{"formula": "HfSiC2", "sg": "R3m", "xc": "PBEsol", "ρ [g/cm³]": 7.392, "mean NN distance [angstrom]": 1.963, "lattice parameter a [angstrom]": 3.279, "c-axis length [angstrom]": 16.69, "average Hf-site bond length (4 nearest neighbors) [angstrom]": 2.121}
{"formula": "Re2W", "sg": "Fmmm", "xc": "PBE", "remark": "doubtful: it includes the strain energy of another functional's geometry", "formation energy from the elements [eV/atom]": 0.2}
{"formula": "SiO2", "sg": "P6222", "case": "-1.5% biaxial strain in the (10-10) plane", "xc": "HSE06@PBE", "calculated bandgap energy [eV]": 7.4, "measured": "unstrained SiO2 (phase not stated): band gap = 8.6 eV (bulk)"}
{"formula": "SnIn3Au4", "sg": "Pmm2", "case": "-1.2% strain applied along the [001] axis", "xc": "PBE", "lattice parameter a [angstrom]": 3.822, "lattice constant b [angstrom]": 4.350, "c-axis length [angstrom]": 10.61, "ρ [g/cm³]": 11.78, "mean NN distance [angstrom]": 2.821, "distance from gold to the closest atom in its first coordination shell [angstrom]": 2.811}
{"formula": "GaIn2LuO6", "sg": "P-6m2", "xc": "rVV10", "remark": "doubtful", "directionally averaged hole effective mass (harmonic mean) [mₑ]": 2.165}
{"formula": "Pd2Pt2GeSi3", "sg": "Pm", "case": "-0.8% isotropic strain within the (001) plane", "xc": "r2SCAN", "electronic density of states near the Fermi level (within about 0.2 eV) [states/eV per atom]": 0.260}
{"formula": "Pb2ZrTiO6 (PZT 50/50)", "sg": "Fm-3m", "case": "at the lattice parameters of Ba2ZrTiO6", "xc": "r2SCAN", "calculated direct band gap [eV]": 2.896}
{"formula": "ScP", "sg": "Fm-3m", "case": "at 16 GPa", "xc": "PBEsol", "lattice parameter a [angstrom]": 5.039, "ρ [g/cm³]": 3.942, "mean NN distance [angstrom]": 2.519, "measured": "ScP (Fm-3m) at ambient pressure: a = 5.312 Å (X-ray diffraction), density = 3.364 g/cm³ (X-ray)"}
{"formula": "GaInScN3", "sg": "P3m1", "case": "-2.4% isotropic strain within the (10-10) plane", "xc": "SCAN", "remark": "doubtful: the cell isn't fully relaxed", "electron band mass [mₑ]": 0.44}
{"formula": "Cs2SnI6 (cesium hexaiodostannate)", "sg": "Fm-3m", "xc": "PBEsol", "remark": "without LO-TO splitting", "highest Γ-point phonon frequency [cm⁻¹]": 158}
{"formula": "RuTi", "sg": "P4/nmm", "xc": "r2SCAN", "calculated bandgap energy [eV]": 0.0, "measured": "RuTi (B2, Pm-3m): band gap = 0 eV (a metal, no gap)"}
{"formula": "TlGaBi2", "sg": "P4/mmm", "case": "+2% biaxial strain in the (001) plane", "xc": "PBEsol", "remark": "doubtful", "electronic density of states near the Fermi level (within about 0.2 eV) [states/eV per atom]": 0.434, "average Fermi velocity [10⁵ m/s]": 6.118, "E(ε) − E(0) [meV per atom]": 3.333}